Formula & Symmetry & System & experiment & Theory & Average volume per atom [Å3/atom] \\
\hline
ZnSi₂PN₅ & Cm & - & - & r²SCAN & 10.7 \\
AgCd₄P₁₁ & F-43m & - & - & r²SCAN & 22.3 \\
Ba₃BiO & Pm-3m & - & - & r2SCAN+rVV10 & 31.7 \\
NaCoAs & P4/nmm & - & - & r²SCAN & 17.4 \\
ZrSi & Fm-3m & - & ZrSi (Cmcm): volume 17.49 Å³/atom (diffraction) & r²SCAN & 19.7 \\
Li₂Sc₂CO₂ & R-3m & - & - & r²SCAN & 10.3 \\
Co17Al15 & P4/mmm & - & - & r²SCAN & 11.3 \\
monoclinic Cu₆Sn₅ & - & - & volume 17.78 Å³/atom (diffraction) & r²SCAN & 17.7 \\
PtSnO3 & R-3 & - & - & r2SCAN+rVV10 & 15.5 \\
ThSn₂O₆ & Pca2₁ & - & - & r²SCAN & 13.0 \\
Ta₄W₃ & P6/mmm & - & - & r²SCAN & 17.7 \\
Cu₅ZnPt₂O₈ & Immm & - & - & r2SCANh & 11.3 \\
Pd₅Cu₂In₂ & P4/mmm & - & - & r²SCAN & 15.2 \\
LiSi₂As₃ & Cmc2₁ & - & - & LDA & 20.8 \\
2H-WS2 & P63/mmc & - & volume 17.68 Å³/atom (diffraction) & r2SCAN+rVV10 & 18.3 \\
YSb₃Se₆ & P2₁/m & - & - & r²SCAN & 28.8 \\
Ca₆Sn₂NCl & Fm-3m & - & - & r²SCAN & 26.0 \\
Y4Al2O9 & P21/c & - & volume 13.60 Å³/atom (293 K, diffraction) & r2SCAN0 & 13.4 \\
Ag₃GeS₄ & I-42m & - & - & r2SCAN+rVV10 & 22.0 \\
Ge₅P₆ & P2₁/m & - & - & HSE & 26.6 \\
TaVW5Re & R3m & - & - & r²SCAN & 15.6 \\
DyLuS₃ & Pnma & no spin & - & r2SCANh & 22.7 \\
NaLiTlSb & P4/nmm & - & - & r²SCAN & 24.4 \\
Hf₂TiNb₃O₉N₃ & P2₁ & - & - & HSE & 10.8 \\